Simulation summary

formula	space group	case	measured	functional	remark	result
USb	Fm-3m	-	-	TASK	-	total magnetic moment per atom 1.4 μB/atom
TiCrIr₆	P4/mmm	-	-	HSE06	-	total magnetic moment per atom 0.2 μB/atom
KScRu₂O₆	P4/mmm	at 6 GPa	-	r2SCAN	-	V/N 11 A^3/atom
C12Cl8N4Se2	C2/m	-	-	HSE06+D3(BJ)	doubtful: a missing or small moment may come from starting with too little spin, or none	calculated Eg 0.5 eV
TiPt₂Al₅	I4/mmm	-2.4% uniaxial strain along [100]	-	PET-OMAD-S (machine-learned potential)	-	strain energy 4.188 meV per atom; uniaxial tensile stress (negative in compression) -3.457 GPa
Hf₅Mn₄Cu	P4/mmm	-1.2% uniaxial strain along [110]	-	PBEsol	-	mean ε_trans 0.460 %
O'3-NaNiO₂	-	+0.75% biaxial strain in the (001) plane	NaNiO2 (C2/m): a = 5.319, b = 2.845, c = 5.583 Å (Rietveld refinement of powder X-ray and neutron diffraction, on the paper's own axes); unstrained NaNiO2 (monoclinic low-temperature form, C2/m): density 4.72 g/cm³	r2SCAN	-	length of lattice vector a 5.365 angstrom; lattice constant b 2.850 angstrom; c-axis lattice parameter 5.525 angstrom; crystal density 4.793 g/cm³; nearest-neighbor distance averaged over all atoms 2.006 angstrom; shortest Na–neighbor distance in the first coordination shell 2.310 angstrom
CH₃SiNO	Pnma	at 4 GPa	-	rVV10	-	V/N 10 A^3/atom
BaPb4S5	Immm	-	-	SOGGA	doubtful: it includes the strain energy of another functional's geometry	formation energy -0.8 eV/atom
Au7Cu2In2	Immm	-	-	PET-OMAD-S (machine-learned potential)	-	V/N 17 A^3/atom
Ba₂Zr₂O₅	P4/mmm	-	-	TASK	-	calculated Eg 0.0 eV
CaFeNiSi₂	I-4m2	-3% biaxial strain in the (001) plane	-	r2SCAN-L	-	calculated Eg 0.0 eV
Hf₃TiS₈	-	sheet, on the lattice of Hf3TiSe8	-	HISS	-	E_vac − E_CBM 5.3 eV
SnSi₅	R32	-	-	GFN1-xTB (tight binding)	-	V/N 23 A^3/atom
KAg₂BiCl₆	R-3	-	-	WC	doubtful	hole effective mass mh* harmonically averaged over directions 3.675 m_e
C2H8MnN2O4Te2	P21/c	at 8 GPa	-	r2SCAN+rVV10	-	V/N 11 A^3/atom